Simulation summary

Ag2La2O5 [C2/m, no. 12], (100)-plane biaxial strain: -3% by DFT-HSE06 -> volume 14.7 A^3/atom
OsNbSb [F-43m, no. 216] by MACE-MPA-0 (machine-learned potential) -> volume 19.9 A^3/atom
Ga3Sc2La [P4/mmm, no. 123] by DFT-PBEsol -> volume 20.4 A^3/atom
B2 iron monosilicide, (111)-plane biaxial strain: +2% by MS0 -> volume 10.3 A^3/atom
Hf4CN3 [P4/mmm, no. 123] by DFT-PBEsol -> volume 11.6 A^3/atom
Ag2Sr2PAs [P-6m2, no. 187], under an applied pressure of 3 GPa by r²SCAN0 -> volume 22.8 A^3/atom
GaFe7 [I4/mmm, no. 139], (110)-plane biaxial strain: +3% by DFT-HSE06 -> volume 12.8 A^3/atom
Al4SrBaO8 [P-31m, no. 162] by MACE-MPA-0 (machine-learned potential) -> volume 14.1 A^3/atom
trinickel silicide [P63/mmc, no. 194] by DFT-PBEsol -> volume 10.4 A^3/atom
pyrite-type germanium dioxide by DFT-PBEsol -> volume 8.7 A^3/atom [measured: GeO2 (P42/mnm): volume 9.26 Å³/atom (diffraction)]
TaIrSi [F-43m], -1.5% biaxial strain in the (001) plane by DFT-PBEsol -> volume 16.9 A^3/atom [measured: unstrained TaIrSi (Pnma): volume 14.64 Å³/atom (diffraction)]
MgBa3N2O [P4/mmm, no. 123] by DFT-HSE06 -> volume 22.8 A^3/atom
AuCs4Cl3 [Pm-3m, no. 221] by MACE-MPA-0 (machine-learned potential) -> volume 44.6 A^3/atom
cubic thorium dioxide, under an applied pressure of 9 GPa by PET-MAD-S 1.6 (machine-learned potential) -> volume 14.0 A^3/atom [measured: ThO2 (Fm-3m) at ambient pressure: volume 14.63 Å³/atom (diffraction)]
Mg4RbSb3 [P4/mmm, no. 123], under an applied pressure of 2 GPa by HISS+SOC -> volume 29.1 A^3/atom
aluminum antimonide [F-43m, no. 216], under an applied pressure of 1 GPa by PET-OMAD-S (machine-learned potential) -> volume 28.6 A^3/atom [measured: AlSb (F-43m) at ambient pressure: volume 28.86 Å³/atom (diffraction)]
SnTaV2 [Cmcm, no. 63], (001)-plane biaxial strain: -1.5% by BEEF-vdW -> volume 16.2 A^3/atom
CaLaYZn [I4/mmm] by DFT-HSE06 -> volume 32.7 A^3/atom
Al4PAsSb2 [I-42m, no. 121] by DFT-r2SCAN -> volume 25.3 A^3/atom
Cd3HgSb4As4 [R3m], +1.5% biaxial strain in the (0001) plane by AM05 -> volume 25.1 A^3/atom
AuCaO2 [C2/m, no. 12] by PET-OMAD-S (machine-learned potential) -> volume 13.8 A^3/atom
Cd3Mg2S3Se2 [R3m, no. 160] by MACE-MPA-0 (machine-learned potential) -> volume 26.5 A^3/atom
YAl3N4 [Pmm2] by DFT-r2SCAN -> volume 12.0 A^3/atom
InAl3P3Sb [Amm2] by SOGGA -> volume 23.3 A^3/atom
PbGeO4 [P21/c, no. 14] by DFT-HSE06 -> volume 10.4 A^3/atom
rubidium hexachlorozirconate [R-3, no. 148] by DFT-PBEsol -> volume 28.8 A^3/atom [measured: Rb2ZrCl6 (Fm-3m): volume 29.29 Å³/atom (diffraction)]
Ni3S [Cmcm, no. 63], (001)-plane biaxial strain: +1.5% by DFT-r2SCAN -> volume 11.6 A^3/atom
Ga2Au2TeSe3 [C2, no. 5] by PET-OMat-S (machine-learned potential) -> volume 26.8 A^3/atom
RbBrF2 [P63/mmc], -2% biaxial strain in the (0001) plane by SevenNet-0 (machine-learned potential) -> volume 27.3 A^3/atom
SnSTe [I212121, no. 24], uniaxial strain ∥ [100]: -3% by SG4 -> volume 32.2 A^3/atom
ZrTi3Ag2Cu2 [I4mm] by DFT-r2SCAN -> volume 16.3 A^3/atom
InY2CaO [P4/mmm, no. 123] by DFT-r2SCAN -> volume 22.0 A^3/atom